Calculated properties

Within HSE06, cubic LaAlO₃ is found to have a calculated E_gap of 4.93 eV. In the lab, LaAlO3 (R-3c) shows a band gap of 5.6 eV (single crystal, optical measurement).
chalcopyrite CuAlS₂ (space group I4̄2d) (+4.5% uniaxial strain along [100]) was studied in PBE+D3(BJ), where its calculated E_gap equals 1.43 eV. As measured, unstrained CuAlS2 (I-42d) has a band gap of 3.5 eV (optical absorption and thermoreflectance).
Within WC, K2PdC2 (space group P-3m1) (-1.5% biaxial strain in the (10-10) plane) is found to have a calculated E_gap of 1.25 eV. When K2PdC2 (P-3m1) is measured, the optical gap is 2.55 eV (at the absorption edge's inflection point, at an unstated temperature, by diffuse reflectance, on a powder).
AgO2 (space group Cmcm) was studied in optB86b-vdW, where its calculated E_gap equals 0.00 eV.
hexagonal WMo₃Se₈ (space group P6̄m2) (+0.5% uniaxial strain along [1-100]) was studied in HSE06@PBE, where its calculated E_gap equals 1.17 eV.
Sc2GaAlO6 (space group R3) was studied in PBE, where its calculated E_gap equals 4.54 eV.
Within PBE, rutile MoO₂ (on the lattice of PtO2) is found to have a calculated E_gap of 0.00 eV.
defect chalcopyrite ZnIn₂Se₄ (+2% biaxial strain in the (001) plane, other dimensions held) was studied in GLLB-SC, where its calculated E_gap equals 2.00 eV. Measurements on unstrained ZnIn2Se4 (defect chalcopyrite, I-4) find a band gap of 1.82 eV (photoelectric).
Within PBEsol, tetragonal K₂PtH₄ (space group I4/mmm) (-2.4% uniaxial strain along [100], other dimensions held) is found to have a calculated E_gap of 2.58 eV.
rhombohedral Sb₂Se₂Te (space group R3̄m) (+3% biaxial strain in the (0001) plane, other dimensions held) was studied in GW (G₀W₀@PBE), where its calculated E_gap equals 0.41 eV.
InGa2BN4 (space group P3m1) was studied in HSE06@PBE, where its calculated E_gap equals 2.03 eV.
rhombohedral Mg₂SnSiO₆ (space group R3) (-1.5% uniaxial strain along [0001]) was studied in HSE06@PBE, where its calculated E_gap equals 5.29 eV.
GaP was studied in HSE06@PBE, where its calculated E_gap equals 2.25 eV. In the lab, it shows a band gap of 2.25 eV (p-type).
2H-SiC (-1.5% uniaxial strain along [11-20]) was studied in GW (G₀W₀@PBEsol), where its calculated E_gap equals 2.98 eV. As measured, unstrained SiC (2H, P63mc) has a band gap of 3.2 eV.
Within PBEsol, orthorhombic Cs₄GaVAs₄ (space group I222) (-3.6% biaxial strain in the (010) plane) (remark: doubtful: the gap is so narrow that the bands may be crossed or inverted) is found to have a calculated E_gap of 0.06 eV.
Within PBE0, W3MoSe7Te (space group Cm) (+1.12% shear strain between [001] and [010]) (remark: doubtful: the k-points may have missed a band edge, or a crossing of bands) is found to have a calculated E_gap of 2.02 eV.